First-principles data

| Crystal | Symmetry | Case | Theory | Result | experiment |
|---|---|---|---|---|---|
| ordered In0.625Al0.375As | No. 160 | Sn_{Al} (site 1 of 3), substituted fraction x = 1/9 | r²SCAN | lattice constant a 4.228 Å; unit-cell parameter c 82.61 Å; ⟨dNN⟩ (dopant site, 4-fold coordination) 2.728 Å; change in cell volume per atom 1.408 % | - |
| SrInN | - | (100) film, about 10 Å thick (on the ordered crystal's own axes) | PBEsol | lattice constant a 3.844 Å; b 8.228 Å; mean nearest-neighbour (NN) spacing 2.200 Å; vertical height h between the lowest and highest atoms 7.921 Å | - |
| MnP-type WP | Pnma | - | r²SCAN | lattice constant a 5.740 Å; b 3.268 Å; unit-cell parameter c 6.204 Å; density 12.26 g/cm3; mean nearest-neighbour (NN) spacing 2.461 Å; smallest interatomic separation 2.461 Å | a = 5.717, b = 3.238, c = 6.219 Å (diffraction, on the paper's own axes), density 12.06 g/cm³ (MnP type, direct density measurement) |
| BaCuSbSe3 | P-1 | Mg substituting for Sb, 1 in 6 | r²SCAN | lattice constant a 4.136 Å; b 8.898 Å; unit-cell parameter c 9.218 Å; ⟨dNN⟩ (dopant site, 6-fold coordination) 2.789 Å; change in cell volume per atom -0.310 % | - |
| ecandrewsite (zinc metatitanate) | - | Bi_{Zn}, substituted fraction x = 1/8 | r²SCAN | lattice constant a 5.128 Å; unit-cell parameter c 14.06 Å; ⟨dNN⟩ (dopant site, 6-fold coordination) 2.300 Å; change in cell volume per atom 3.644 % | - |
| huanzalaite (magnesium tungstate) | - | - | PBEsol | lattice constant a 4.692 Å; b 5.683 Å; unit-cell parameter c 4.921 Å | a = 4.689, b = 5.675, c = 4.929 Å (on the paper's own axes) |
| Sn3Ge3Se5Te | P3m1 | - | r²SCAN | lattice constant a 4.107 Å; unit-cell parameter c 21.96 Å | - |
| BaAlBO3F2 | No. 190 | As_{O}, substituted fraction x = 1/18 | HSE06 | lattice constant a 4.956 Å; unit-cell parameter c 9.919 Å; d_avg (doped site to nearest atom) 1.983 Å; change in cell volume per atom 8.097 % | - |